Calculated properties

1. Hf2RhAu3 [No. 99], +0.5% uniaxial strain along [110]: SevenNet-0 (machine-learned potential) V/N 18.2 Å^3/atom
2. BaZnAsI [No. 166]: PET-OMat-S+D3(BJ) (machine-learned potential) V/N 32.2 Å^3/atom
3. Zn4SSe2Te [No. 160]: PET-OMAD-S (machine-learned potential) V/N 18.7 Å^3/atom
4. BaMn2As2O [P4/mmm]: DFT (PBEsol) V/N 17.5 Å^3/atom
5. ZrPt2Cu [No. 139]: DFT (PBEsol) V/N 15.4 Å^3/atom
6. ZrRhBi [No. 216]: MACE-MPA-0+D3(BJ) (machine-learned potential) V/N 21.6 Å^3/atom
7. Si4C3Ge [No. 25]: r²SCAN+SOC V/N 12.3 Å^3/atom
8. Pd4Ge [No. 65]: r²SCAN+rVV10 V/N 15.6 Å^3/atom
9. MgZnGeS4 [No. 82], +1.2% uniaxial strain along [110]: DFT (PBEsol) V/N 21.3 Å^3/atom
10. Nb3Au [No. 223], +1% biaxial strain in the (110) plane: DFT (PBEsol) V/N 17.5 Å^3/atom [experiment: unstrained Nb3Au (Pm-3n): volume = 17.73 Å³/atom (diffraction)]
11. Mg2CdZn3S6 [No. 156]: MACE-MPA-0 (machine-learned potential) V/N 17.7 Å^3/atom
12. β-sodium tetrathioantimonate: DFT (PBEsol) V/N 22.5 Å^3/atom [experiment: Na3SbS4 (P-421c): volume = 23.39 Å³/atom (diffraction)]
13. Sn3Ge2C [No. 119], -1% uniaxial strain along [001]: DFT (r2SCAN) V/N 24.0 Å^3/atom
14. Ag2AlAsS4 [No. 1]: DFT (PBEsol) V/N 20.9 Å^3/atom
15. VWN2 [No. 25]: SCAN+rVV10 V/N 9.3 Å^3/atom
16. W3Mo [No. 65]: PET-OMAD-S (machine-learned potential) V/N 15.6 Å^3/atom
17. K2ThBr6 [No. 162], -2% uniaxial strain along [11-20]: PET-OMat-S+D3(BJ) (machine-learned potential) V/N 39.1 Å^3/atom
18. MgCdZn2Se2S2 [No. 5]: MACE-MPA-0+D3(BJ) (machine-learned potential) V/N 23.2 Å^3/atom
19. RbKO2 [C2/c]: MACE-MPA-0 (machine-learned potential) V/N 21.8 Å^3/atom
20. Ag3InGa2O6 [No. 12]: hybrid DFT (HSE06) V/N 12.9 Å^3/atom
21. GaInBi2 [No. 160]: DFT (PBEsol) V/N 34.8 Å^3/atom
22. AgSc2AsSe2 [No. 119], +2% uniaxial strain along [100]: MACE-MPA-0 (machine-learned potential) V/N 28.8 Å^3/atom
23. GeSi3 [No. 148]: GFN1-xTB (tight binding) V/N 20.8 Å^3/atom
24. Sr2BiSbO6 [No. 148]: DFT-LDA V/N 14.2 Å^3/atom